Simulation summary

r²SCAN predicts that CoZr<sub>4</sub>N<sub>5</sub> (space group No. 87) (ferromagnetically ordered) has a DOS near E<sub>F</sub> (about ±0.4 eV) of 0.253 states/eV per atom, a spin polarisation near the Fermi level of -8.30 % and a largest on-site spin moment of 2.128 μ_B.

r²SCAN predicts that Au<sub>3</sub>NbTe<sub>4</sub> (space group No. 46) has a DOS near E<sub>F</sub> (about ±0.4 eV) of 0.451 states/eV per atom and a relative energy vs. P-43m ordering of 195.4 meV/atom.

PBEsol gives Nb<sub>2</sub>TaIrO<sub>8</sub> (space group No. 44) a DOS near E<sub>F</sub> (about ±0.4 eV) of 0.344 states/eV per atom.

PBEsol gives Zr<sub>2</sub>FePd (space group No. 123) (120° spiral spin structure) a DOS near E<sub>F</sub> (about ±0.4 eV) of 1.048 states/eV per atom.

PBEsol predicts that CdSn<sub>2</sub>Se<sub>2</sub>Te (space group No. 69) has a DOS near E<sub>F</sub> (about ±0.4 eV) of 0.226 states/eV per atom.

r²SCAN gives CoAu<sub>2</sub>SnIn (space group No. 156) (AFM, alternating (0001) planes) a DOS near E<sub>F</sub> (about ±0.4 eV) of 0.461 states/eV per atom and a largest on-site spin moment of 1.667 μ_B.

r²SCAN gives HfFe2Pd9 (space group P4/mmm) (+2% biaxial strain in the (110) plane) a DOS near E<sub>F</sub> (about ±0.4 eV) of 0.623 states/eV per atom, a spin polarisation near the Fermi level of -30.58 % and a largest on-site spin moment of 3.567 μ_B.

PBEsol predicts that Ag<sub>5</sub>Al<sub>6</sub> (space group No. 71) (keeping the Ir<sub>5</sub>Al<sub>6</sub> lattice) has a DOS near E<sub>F</sub> (about ±0.4 eV) of 0.241 states/eV per atom.

LDA gives CrAu<sub>4</sub> (space group No. 87) (all spins aligned parallel) a DOS near E<sub>F</sub> (about ±0.4 eV) of 0.652 states/eV per atom, a spin polarisation near the Fermi level of 51.77 % and a largest on-site spin moment of 3.200 μ_B. In the lab, CrAu4 (Au4X structure, I4/m) shows an ordered moment of 3.2 μB (for Cr, literature magnetic measurement).

HSEsol gives Al<sub>9</sub>Y<sub>3</sub>N<sub>2</sub> (space group No. 164) a DOS near E<sub>F</sub> (about ±0.4 eV) of 0.358 states/eV per atom.

PBEsol predicts that Fe<sub>2</sub>Pt<sub>2</sub>Pd<sub>5</sub> (space group No. 12) (ferromagnetically ordered) has a DOS near E<sub>F</sub> (about ±0.4 eV) of 0.969 states/eV per atom, a spin polarisation near the Fermi level of -16.04 % and a largest on-site spin moment of 3.135 μ_B.

WC gives Sr<sub>3</sub>Fe<sub>2</sub>CuO<sub>8</sub> (space group No. 47) a DOS near E<sub>F</sub> (about ±0.4 eV) of 0.248 states/eV per atom, a spin polarisation near the Fermi level of -34.69 % and a largest on-site spin moment of 3.003 μ_B.

rMS-RPBEl gives Sn<sub>5</sub>PbSe<sub>8</sub> (space group No. 12) a DOS near E<sub>F</sub> (about ±0.4 eV) of 0.459 states/eV per atom.

r²SCAN predicts that FeMo<sub>4</sub>CoAl<sub>6</sub> (space group No. 38) has a DOS near E<sub>F</sub> (about ±0.4 eV) of 0.760 states/eV per atom.

HISS gives HfNbS<sub>4</sub> (space group No. 164) (uniaxial [1-100] strain of +0.8%) a DOS near E<sub>F</sub> (about ±0.4 eV) of 0.279 states/eV per atom.

HSE12s predicts that VWB<sub>4</sub> (space group No. 51) has a DOS near E<sub>F</sub> (about ±0.4 eV) of 0.314 states/eV per atom.

r²SCAN predicts that AgCu<sub>2</sub>PTe<sub>4</sub> (space group No. 40) has a DOS near E<sub>F</sub> (about ±0.4 eV) of 0.460 states/eV per atom and a relative energy vs. I-42m ordering of 72.43 meV/atom.

SG4 predicts that TaNi<sub>3</sub>AlGa (space group No. 25) has a DOS near E<sub>F</sub> (about ±0.4 eV) of 0.675 states/eV per atom.

PBEsol predicts that SrCaMgAl<sub>7</sub> (space group No. 115) (pressure: 4 GPa) has a DOS near E<sub>F</sub> (about ±0.4 eV) of 0.270 states/eV per atom.

HISS predicts that Lu<sub>2</sub>Br<sub>5</sub> (space group No. 11) (uniaxial [010] strain of +3%) (remark: doubtful: the average over energy may be far from the value at the Fermi level itself, and can even change the other way) has a DOS near E<sub>F</sub> (about ±0.4 eV) of 0.357 states/eV per atom.

r²SCAN predicts that Zr<sub>2</sub>Nb<sub>2</sub>Cr<sub>6</sub>CoNi (space group No. 10) (keeping the Ta<sub>2</sub>Nb<sub>2</sub>Cr<sub>6</sub>CoNi lattice) has a DOS near E<sub>F</sub> (about ±0.4 eV) of 1.155 states/eV per atom.

N12 gives Sc3Ti5N8 (space group R-3m) (+2% uniaxial strain along [1-100], other dimensions held) a DOS near E<sub>F</sub> (about ±0.4 eV) of 0.393 states/eV per atom.

LDA gives Nb2CN (space group P-3m1) a DOS near E<sub>F</sub> (about ±0.4 eV) of 0.405 states/eV per atom.

vdW-DF-C09 gives Ir<sub>6</sub>SnGe (space group No. 132) a DOS near E<sub>F</sub> (about ±0.4 eV) of 0.716 states/eV per atom.

HISS gives Ti<sub>2</sub>W<sub>10</sub>Al<sub>3</sub>Cu (space group No. 42) a DOS near E<sub>F</sub> (about ±0.4 eV) of 0.557 states/eV per atom.

HSE06+D3(BJ) predicts that Ta₄ReSe₁₀ (space group Cm, No. 8) has a DOS near E<sub>F</sub> (about ±0.4 eV) of 0.308 states/eV per atom.

PBEsol predicts that ScTi<sub>2</sub>Cr<sub>3</sub> (space group No. 123) ((001)-plane biaxial strain: +2.4%) (remark: doubtful) has a DOS near E<sub>F</sub> (about ±0.4 eV) of 1.260 states/eV per atom, a largest on-site spin moment of 2.559 μ_B, an E<sub>strain</sub> of 10.63 meV/atom and an average in-plane stress (tensile positive) of 4.978 GPa.

r²SCAN predicts that Au4In3Sb (space group Pmmm) has a DOS near E<sub>F</sub> (about ±0.4 eV) of 0.400 states/eV per atom.

LDA predicts that Hf<sub>8</sub>Ru<sub>3</sub>Ni (space group No. 123) has a DOS near E<sub>F</sub> (about ±0.4 eV) of 0.995 states/eV per atom.

r²SCAN gives P (space group No. 205) (pressure: 3 GPa) (remark: doubtful) a DOS near E<sub>F</sub> (about ±0.4 eV) of 0.319 states/eV per atom.

HISS predicts that Zr<sub>3</sub>PtNiAgAl<sub>3</sub> (space group No. 190) has a DOS near E<sub>F</sub> (about ±0.4 eV) of 0.379 states/eV per atom.

HSE06 predicts that La<sub>2</sub>Fe<sub>17</sub> (space group No. 166) has a DOS near E<sub>F</sub> (about ±0.4 eV) of 0.430 states/eV per atom, a spin polarisation near the Fermi level of -41.76 % and a largest on-site spin moment of 3.018 μ_B.